NbRuCoAl (space group No. 99) | DFT-PBEsol | elastic stiffness coefficient c$_{13}$: 160.0 GPa | elastic stiffness coefficient c$_{33}$: 368.4 GPa | elastic stiffness coefficient c$_{44}$: 73.96 GPa | polycrystalline Poisson's ratio ν (Hill average): 0.338 | speed of sound (longitudinal, polycrystalline): 6.140 km/s | polycrystalline shear wave velocity: 3.038 km/s
Ti2PtNiSi2 (space group Pmn21), +0.75% biaxial strain in the (010) plane | DFT-PBEsol | longest Ni–X distance (X = first-shell neighbor): 2.887 angstrom | out-of-plane strain normal to (010): -0.633 %
SnCdZn$_{2}$O$_{4}$ (space group No. 6) | MACE-MPA-0 (machine-learned potential) | atomic volume: 14.7 Å^3/atom
ordered Zr$_{0.5}$Hf$_{0.5}$O$_{2}$ (space group No. 11), in the ZrTiO$_{4}$ lattice | DFT-PBEsol | average distance from each atom to its closest neighbor: 2.001 angstrom | mean distance d$_{avg}$ of the 5 nearest atoms from the Hf site: 2.044 angstrom
LaYSc2O6 (space group Pm), at 4.5 GPa | DFT-PBE | calculated energy band gap: 3.37 eV
CrNbS$_{2}$O$_{10}$ (space group No. 75) | DFT-PBE | maximum atom-resolved spin moment: 2.427 μ_B
TaSnS$_{2}$Se$_{2}$, 2D sheet | DFT (LDA) (remark: doubtful) | work function φ: 5.45 eV
InGa$_{2}$As$_{3}$ (space group No. 44), 1 GPa | DFT-PBEsol | Hill shear modulus: 36.64 GPa | Young's modulus E in the Hill approximation: 93.31 GPa | polycrystalline Poisson's ratio ν (Hill average): 0.273 | speed of sound (longitudinal, polycrystalline): 4.611 km/s | polycrystalline shear wave velocity: 2.576 km/s | Debye temperature from elastic wave velocities: 295.9 K
WO3 (space group Pm-3m), +2% uniaxial strain along [001] | DFT-PBE | atomic volume: 14.3 Å^3/atom [lab value: unstrained WO3 (P21/c): volume 13.22 Å³/atom (diffraction)]
LaCrGe$_{3}$ (space group No. 194), +1.5% axial strain in the [11$\bar{2}$0] direction | DFT-r2SCAN | density of states within about 0.2 eV of the Fermi energy: 0.409 states/eV per atom | spin polarization ratio near the Fermi energy: 35.75 % | maximum atom-resolved spin moment: 2.393 μ_B [lab value: unstrained LaCrGe3 (hexagonal perovskite, P63/mmc): ordered moment 1.4 μB (for Cr, 5 K, neutron powder diffraction)]
TlPbV$_{2}$F$_{9}$ (space group No. 15) | DFT-r2SCAN | maximum atom-resolved spin moment: 1.890 μ_B
Co9PtNi2 (space group P4/mmm), +4.5% biaxial strain in the (001) plane | PET-OMat-S (machine-learned potential) | atomic volume: 11.6 Å^3/atom